NaSc4B4O2N (space group P-3m1) by r2SCAN -> volume 11 Å³ per atom
BaTaO3 (space group Pm-3m) by PBEsol -> volume 13 Å³ per atom
MgSn2O5 (space group Cmc2_1) by HSE06 -> volume 13 Å³ per atom
Cs3Y2ScSe3S3 (space group Cm) by r2SCAN -> volume 30 Å³ per atom
spinel MgCo2O4 by r²SCAN+U -> volume 9 Å³ per atom
AlSi2 (space group I41/amd) by r2SCAN -> volume 22 Å³ per atom
Cu2ZnTiTe4 (space group P-42m) by HSE06 -> volume 28 Å³ per atom
Nb3Tc4Al2 (space group I4/mmm) by r2SCAN -> volume 15 Å³ per atom
TaIr3H (space group Pm-3m) by SCAN -> volume 12 Å³ per atom
NbAl5 (space group P-62c) by r2SCAN -> volume 16 Å³ per atom
Ga3Se2S (space group C2/m) by HSE06+D3 -> volume 23 Å³ per atom
Ba2GeS4 (space group Pnma) by r2SCAN -> volume 28 Å³ per atom [measured: volume = 26.92 Å³/atom (diffraction)]
SrTeO3 (space group Pbca) by r2SCAN -> volume 18 Å³ per atom [measured: SrTeO3 (C2): volume = 17.89 Å³/atom (295 K, diffraction)]
VCrGa2 (space group I4/mmm) by PBEsol -> volume 13 Å³ per atom
ScInS2 (space group P6_3/mmc) by HSE06 -> volume 23 Å³ per atom
Ge4Si5O18 (space group C2) by r2SCAN -> volume 13 Å³ per atom